DFT results

Crystal & Space group & experiment & Theory & Calculated band gap E$_g$ [eV] \\
\hline
TiSn2O4 & P42/mbc & band gap = 1.5 eV (powder, surface photovoltage spectroscopy) & HSE06 & 1.95 \\
Ge$_5$Ir$_3$Mg$_2$ & I-43m, #217 & - & HSE06 & 0.00 \\
Ag$_2$Sn$_2$Te$_3$ & R-3m, #166 & - & HSE06+D3 & 0.66 \\
AgIn$_3$Te$_5$ & R3, #146 & AgIn3Te5 (sphalerite, F-43m): band gap = 1.1 eV & HSE06 & 1.68 \\
AsP$_3$Sn$_4$ & P-3, #147 & - & HSE06 & 0.00 \\
Al4Ir2O9 & P-3c1 & - & HSE06 & 3.75 \\
S$_3$Sb$_2$ & Pnma, #62 & band gap = 1.78 eV (direct) & HSE06+D3 & 1.69 \\
Bi$_3$I$_6$Te$_2$Tl & R-3m, #166 & - & r2SCAN+rVV10 & 1.55 \\
Cd2Ge2AsP3 & C2 & - & G0W0 with spin-orbit coupling & 1.32 \\
AcCs$_2$F$_6$Na & Fm-3m, #225 & - & HSE06 & 8.13 \\
AsIn$_4$P$_3$ & P-43m, #215 & - & HSE06 & 1.15 \\
LiScAu6 & Fm-3m & - & r2SCAN & 0.00 \\